At the PET-OMat-S (machine-learned potential) level, SnGe7Si2 [R3m] shows a lowest optical phonon at the zone centre (negative if imaginary) of 37.21 cm⁻¹.
According to DFT (PBE), cubic Zn2CdPb [F-43m] (remark: doubtful) has a density of states within about 0.2 eV of the Fermi level of 0.381 states/eV per atom.
According to DFT (PBE), tetragonal Pb2ZrTiO6 [P4/mmm] (remark: without LO-TO splitting) has a top optical phonon of 763 cm⁻¹.
According to DFT (PBEsol), Mn2Ir3Pt3B2 [P4mm] has a density of states within about 0.2 eV of the Fermi level of 0.495 states/eV per atom, a spin polarisation near the Fermi level of 30.52 % and a largest spin moment on one atom of 4.185 μB.
At the PBE+D3(BJ) level, trigonal WPtSe2Te2 [P3m1] shows a volume of 22.4 Å³ per atom.
At the HSE06@PBE level, double perovskite Cs2AgAsCl6 (ε_[001] = +2.4%, uniaxial) shows a computed band gap of 2.24 eV.
When In (I4/mmm) is measured, the volume is 26.14 Å³/atom (diffraction). At the DFT (r2SCAN) level, body-centered tetragonal In shows a volume of 26.3 Å³ per atom.
According to DFT (r2SCAN), ZrSiO4 [F-43m] has a mean electron mass of 0.67 electron masses.
According to GFN1-xTB (tight binding), a 2D slab of Pt3SeS5 (isotropic in-plane strain of +2.25%) has a computed band gap of 1.27 eV.
According to rev-vdW-DF2, trigonal Si2SeCTe5 [P3m1] (at 1 GPa) (remark: doubtful) has a density of states within about 0.2 eV of the Fermi level of 0.158 states/eV per atom.
At the PBE+D3(BJ) level, monoclinic Al5PAs2Sb2 [Cm] (ε_[001] = +1.2%, uniaxial) shows a computed smallest direct gap of 1.120 eV.
At the SevenNet-l3i5 (machine-learned potential) level, Ga2PAs [Pm] (+1.2% biaxial strain in the (010) plane) shows an energy relative to the unstrained cell of 2.560 meV/atom and a mean in-plane stress, positive in tension of 1.533 GPa.
According to PBE0@PBE, Sn2AsF [Pmn21] has a computed band gap of 1.24 eV.
According to DFT (r2SCAN), hexagonal Ni3CuIn2 [P-6m2] has an energy of formation of 0.01 eV per atom.
According to MACE-MPA-0 (machine-learned potential), tetragonal Sr2AlNbO6 [P4/mmm] (remark: without LO-TO splitting) has a top optical phonon of 695 cm⁻¹.
According to DFT (PBE), rhombohedral PdAg4Cd2Au [R-3m] has a density of states within about 0.2 eV of the Fermi level of 0.325 states/eV per atom.